1. SrPt2P2 in I4/mmm, tetragonal: HSE06 formation energy -0.83 eV/atom
2. V3MoCo3Al in P-6m2, hexagonal: r2SCAN density 7.543 g/cm³, mean distance to the nearest neighbour 2.515 Å, lattice constant a 5.371 Å, lattice constant c 3.988 Å, mean distance from the V site to its 12 nearest neighbours 2.612 Å
3. In2ZrBr6 in P-31m, at 3 GPa: HSE06 computed band gap 1.53 eV
4. B6NP4As in P3m1, trigonal, at 2.5 GPa: r2SCAN computed band gap 0.46 eV
5. In3BAs2Sb2 in Pmm2, orthorhombic: PET-MAD-S 1.6 (machine-learned potential) lowest optical phonon at the zone centre (negative if imaginary) 33.92 cm⁻¹
6. 3R-AgInO2, +2.4% shear strain between [11-20] and [0001]: SevenNet-l3i5 (machine-learned potential) energy relative to the unstrained cell 0.312 meV/atom, shear stress 0.268 GPa
7. α-cristobalite GeO2 in P4_12_12, tetragonal: r2SCAN computed band gap 4.07 eV [measured: GeO2 (amorphous): optical gap 5.6 eV (absorption edge, fused glass)]
8. NaBa2O6At in Fm-3m, cubic: WC computed band gap 1.35 eV
9. YGe3 in Cmcm, at 8 GPa: PBEsol computed band gap 0.00 eV
10. Ga4NP2As in P3m1, on the lattice of Al4NP2As: r2SCAN density of states within about 0.2 eV of the Fermi level 0.045 states/eV per atom
11. MnNi5 in P-62m, hexagonal, -1.5% biaxial strain in the (0001) plane: HSE12s (remark: doubtful) volume 12.6 Å³/atom
12. UAsTe in P4/nmm: LDA volume 23.3 Å³/atom [measured: volume 25.36 Å³/atom (diffraction)]
13. NaBiTi2O6 in C2/c: r2SCAN shear modulus (Hill average) 20.98 GPa, Young's modulus (Hill average) 55.30 GPa, Poisson's ratio (Hill average) 0.318, longitudinal speed of sound in a polycrystal 4.161 km/s, transverse speed of sound in a polycrystal 2.151 km/s
14. GeMn2F6 in P-31m, trigonal: HSE06 computed band gap 4.36 eV
15. Nb5W2 in I4/mmm: r2SCAN lattice constant a 3.242 Å, lattice constant c 23.03 Å, density 11.42 g/cm³, mean distance to the nearest neighbour 2.809 Å
16. VNbS2Se2 in P-3m1, trigonal: r2SCAN (remark: doubtful: it includes the strain energy of another functional's geometry) formation energy -0.97 eV/atom
17. Cu2CoSn in F-43m, cubic, on the lattice of Au2CoSn: PBEsol magnetic moment 0.30 μB/atom
18. ZrWSn2S8 in C2/m, monoclinic: r2SCAN formation energy -0.77 eV/atom
19. MnCuCo4Sn2 in P4/mmm: PBEsol volume 12.7 Å³/atom
20. CaLaGaSi in Amm2, orthorhombic: r2SCAN+SOC (remark: doubtful: it includes the strain energy of another functional's geometry) formation energy -0.70 eV/atom
21. CaCuO2 in Cmmm, orthorhombic, +0.5% uniaxial strain along [001]: r2SCAN lattice constant a 5.390 Å, lattice constant b 11.01 Å, lattice constant c 3.164 Å, density 4.798 g/cm³, mean distance to the nearest neighbour 2.060 Å, shortest distance from O to its first shell of neighbours 1.931 Å
22. MoNi5 in P-62m, hexagonal, at 5 GPa: EAM (force field) volume 11.3 Å³/atom
23. Cs2Zn2SbP in Pmmn: r2SCAN energy relative to the P-6m2 order with 0% unlike pairs -41.80 meV/atom
24. Al2GeTe in I-42d, tetragonal, at 4 GPa: PET-OMAD-S (machine-learned potential) elastic constant C44 35.87 GPa, Poisson's ratio (Hill average) 0.332, longitudinal speed of sound in a polycrystal 4.984 km/s, transverse speed of sound in a polycrystal 2.502 km/s, elastic Debye temperature 286.3 K